DFT results

compound & symmetry & case & experiment & functional & remark & result \\
\hline
tetragonal AgLaOTe & #129 & - & - & r²SCAN & - & mass density 7.24 g cm⁻³; formation energy ΔE$_{cp}$ relative to the most competing phases -9 meV/atom; cohesive energy of the solid 5.09 eV per atom \\
monoclinic GeSc$_{2}$Te$_{4}$ & #12 & temperature: 300 & - & r²SCAN & - & max. principal κ$_{L}$ (300 K, BTE, r2SCAN) 1.27 W/m-K; lattice contribution to the thermal conductivity at 300 K (directional average, single isotope per element, r2SCAN + BTE) 0.97 W/m-K; four-phonon contribution to the total scattering rate of heat-carrying phonons at 300 K (BTE, r2SCAN) 20.2 %; κ-weighted median phonon MFP (r2SCAN, BTE, 300 K) 10.7 nm; κ$_{lat}$ along the a axis at 300 K from the phonon Boltzmann equation in r2SCAN 0.70 W/m-K; phonon thermal conductivity along b at 300 K from r²SCAN Boltzmann transport calculations 1.27 W/m-K \\
tetragonal Ta-Mn-Pd compound TaMn$_{2}$Pd$_{9}$ & #123 & - & - & r²SCAN & - & formation energy -0.4 eV per atom \\
cristobalite silica & #92 & - & volume 14.36 Å³/atom (301 K, diffraction) & r²SCAN & - & atomic volume 14 A^3/atom \\
cubic La$_{3}$MgO (lanthanum magnesium oxide) & #221 & - & - & r2SCAN+rVV10 & - & plasma frequency anisotropy ω$_{p}$,mid/ω$_{p}$,max along the principal axes 1; planar-surface α$_{s}$ 37 %; T$_{vis}$ (daylight, 200 nm thick film) 0.00 %; Q$_{LSP}$ (−ε′/ε″) at 555 nm 0.79; optical reflectivity at a wavelength of 555 nm 67 %; absolute reflectance anisotropy between polarizations at 555 nm 0 points \\
tetragonal Y$_{2}$ReO$_{5}$ (yttrium rhenium oxide) & #85 & - & - & r²SCAN & - & atomic volume 13 A^3/atom \\
tetragonal MgTiN$_{2}$ (magnesium titanium nitride) & #141 & - & - & HSE & - & formation energy -1.4 eV per atom \\
Zr6OsSb2 & P-62m & - & - & Ziman's formula (on r2SCAN's electron-phonon coupling, with PBEsol's spin-orbit correction) & - & phonon-limited TCR at 300 K (r2SCAN, including any SOC correction) 0.345 % per K \\
Fe4Ni3 & P-1 & (013) surface & - & r²SCAN & - & surface energy per unit area 2.3 J/m2 \\
monoclinic vanadium(III) sulfate (V$_{2}$(SO$_{4}$)$_{3}$) & #14 & - & - & r2SCAN+U & - & calculated smallest direct gap 1.47 eV \\
orthorhombic Ca-Ni-In compound CaNiIn$_{2}$ & #63 & (170)-oriented surface, no spin & - & r2SCAN+rVV10 & - & surface energy per unit area 1.0 J/m2 \\
monoclinic Rb$_{2}$BaO$_{2}$ (rubidium barium oxide) & #14 & - & - & PBE0 & - & atomic volume 26 A^3/atom \\
rhombohedral Ba$_{3}$La$_{4}$O$_{9}$ (barium lanthanum oxide) & #146 & - & - & r2SCAN0 & - & high-frequency dielectric constant 3.58; lowest optical phonon frequency at Γ 45 1/cm; highest phonon frequency at Γ with the non-analytical term correction 615 1/cm \\
triclinic MgV$_{13}$O$_{18}$ (magnesium vanadium oxide) & #1 & - & - & r2SCAN+U & - & calculated smallest direct gap 0.74 eV \\
CrB-type SrSi & Cmcm & - & - & r²SCAN & - & λ$_{ep}$⟨(ħω)²⟩ 103 meV²; Allen-Dynes logarithmic average frequency ω$_{ln}$ (r2SCAN, any SOC correction included) 19.5 meV \\
rhombohedral Mg-Pt-Ga compound MgPt$_{3}$Ga$_{3}$ & #148 & - & - & r²SCAN & - & formation energy -0.7 eV per atom \\
orthorhombic TiMo$_{2}$Si$_{6}$ (titanium molybdenum silicide) & #21 & - & - & r2SCAN, for the best-conducting or the mean polarisation & above a zero of ε1 at 0.40 eV that is too damped to count & lowest plasmon excitation energy (polarization-averaged or polarized along the best-conducting direction) 21.40 eV \\
orthorhombic La$_{4}$O$_{4}$S$_{2}$Se & #38 & - & - & r²SCAN & - & formation energy -3.1 eV per atom \\
trigonal CaZn$_{2}$N$_{2}$ (calcium zinc nitride) & #164 & - & - & G₀W₀@r2SCAN (with r2SCAN's spin-orbit coupling added) & - & minimum vertical band gap from one-shot GW with spin-orbit coupling 1.97 eV; lowest direct bandgap relative to the fundamental bandgap (one-shot GW with spin-orbit interaction) 0.00 eV \\
monoclinic Mg-Pd-Ga compound Mg$_{7}$Pd$_{2}$Ga$_{2}$ & #12 & - & - & r²SCAN & - & modulus of elasticity in shear 37 GPa; modulus of elasticity 94 GPa \\
orthorhombic MgHg$_{2}$Se$_{3}$ (magnesium mercury selenide) & #44 & - & - & Boltzmann equation in r2SCAN+rVV10 & - & r2SCAN BTE mode-averaged phonon linewidth normalized by frequency at 300 K 9.50 % \\
triclinic Fe$_{2}$GeO$_{5}$ & #2 & - & - & r2SCAN+U & - & total magnetic moment per atom 0.0 μ_B/atom \\
LiV4O10 & P1 & - & - & r2SCAN+U & - & MFP above which phonons contribute half of κ$_{L}$ at 300 K from the Boltzmann transport equation with r²SCAN+U 7.9 nm; four-phonon scattering fraction for heat-carrying modes at 300 K from the Boltzmann transport equation with r2SCAN+U 17.4 % \\
tetragonal barium trisulfide (BaS$_{3}$) & #113 & - & - & r2SCAN+rVV10 & - & formation energy -1.3 eV per atom \\
tetragonal In-Pb-Bi compound In$_{4}$PbBi$_{3}$ & #140 & (310)-oriented surface & - & r²SCAN & - & WF 4.2 eV \\
rhombohedral K$_{4}$ZnP$_{2}$ (potassium zinc phosphide) & #166 & - & - & HSE06+D3 & - & formation energy -0.5 eV per atom \\
monoclinic ZrSnO$_{4}$ (zirconium tin oxide) & #13 & (111)-oriented surface & - & r2SCAN+rVV10 & - & surface energy per unit area 1.5 J/m2 \\
monoclinic Ge$_{2}$MoO$_{6}$ & #15 & - & - & HSE06, on the structure from r2SCAN+U+rVV10, of the electrons alone, at long wavelengths & - & birefringence magnitude 0.098; n 1.926 \\
orthorhombic GeLa$_{4}$Te$_{3}$ & #65 & - & - & GGA-PBEsol & - & formation energy -1.5 eV per atom \\
YScO3 & Pnma & - & density 4.931 g/cm³ (perovskite, from unit-cell volume) & r²SCAN & - & mass density 4.93 g cm⁻³; formation energy ΔE$_{cp}$ relative to the most competing phases 15 meV/atom; cohesive energy of the solid 7.17 eV per atom \\
monoclinic BrF$_{5}$O$_{3}$Te & #14 & - & - & r2SCAN+rVV10 & - & total magnetic moment per atom 0.0 μ_B/atom \\
orthorhombic ScInS$_{3}$ (scandium indium sulfide) & #36 & - & - & AMSET without the carriers' screening of phonons (r2SCAN's bands fitted to HSE06's, with spin-orbit coupling) & - & POP share of the total hole scattering rate at 600 K (pure crystal) 95 %; p-type power factor anisotropy at 600 K (AMSET, best-axis peak over worst-axis value at the same doping) 1.8; maximum p-type power factor along the best axis at 600 K from AMSET 4.8 μW/(cm K²); p-type conductivity at p = 10¹⁹ cm⁻³ and 600 K (AMSET) 12 S/cm; AMSET carrier mobility at a p-type doping level of 10¹⁹ cm⁻³ and T = 600 K 8 cm2/V·s \\